DFT results

According to r2SCAN, Ca₂Au [No. 139] has a volume of 29.5 A^3/atom.

At the r2SCAN+D3(BJ) level, AgCuGa4 [P4/mmm] shows a volume of 17.1 A^3/atom.

According to MACE-MPA-0 (machine-learned potential), NiMgGe [No. 129] has a volume of 16.1 A^3/atom. In experiments on NiMgGe (Pnma), the volume is 15.25 Å³/atom (293 K, diffraction).

At the LDA level, Rb₂SiH₆ [No. 225] shows a volume of 13.3 A^3/atom.

At the HSE06+D3(BJ) level, LaFClI [No. 160] shows a volume of 26.4 A^3/atom.

At the r2SCAN+rVV10 level, ordered Pt₂Ge₀.₅Si₀.₅ [No. 99] shows a volume of 15.3 A^3/atom.

At the PET-OMAD-S (machine-learned potential) level, NaMgTeI [P3m1] shows a volume of 33.1 A^3/atom.

At the HISS level, ordered Mg₀.₂Hg₀.₈S₀.₂Te₀.₈ [No. 44] shows a volume of 32.1 A^3/atom.

At the MACE-MPA-0 (machine-learned potential) level, Rb₂CaCl₂I₂ [No. 139] (4.5 GPa) shows a volume of 32.7 A^3/atom.

According to r2SCAN+rVV10, Ni₂CuIn [No. 123] has a volume of 12.8 A^3/atom.

At the PET-OMat-S+D3(BJ) (machine-learned potential) level, CsCl-type KH [No. 221] (+1.2% (001) biaxial strain) shows a volume of 19.0 A^3/atom. Experimentally, unstrained KH (Fm-3m) has a volume of 23.15 Å³/atom (diffraction).

At the r2SCAN level, Y₄N₃ [No. 221] shows a volume of 16.8 A^3/atom.